Simulation summary

InS (space group P6$_{3}$/mmc, No. 194), under 4 GPa / LDA / calculated band-gap energy 0.74 eV; vs measured: InS (orthorhombic, Pnnm) at ambient pressure: band gap = 2.11 eV (single crystal, 10 K, optical absorption)
LaCu$_{3}$O$_{4}$ (space group Pm$\bar{3}$n, No. 223), under 8 GPa / HSE06 / calculated band-gap energy 0.00 eV
TiV3Si2C6 (space group P3m1), on the lattice of TiMo3Si2C6 / BEEF-vdW / calculated band-gap energy 0.00 eV
ordered Mg$_{0.25}$Cd$_{0.75}$O (space group Pmmm, No. 47), +3% biaxial strain parallel to (001) / TPSS / calculated band-gap energy 0.00 eV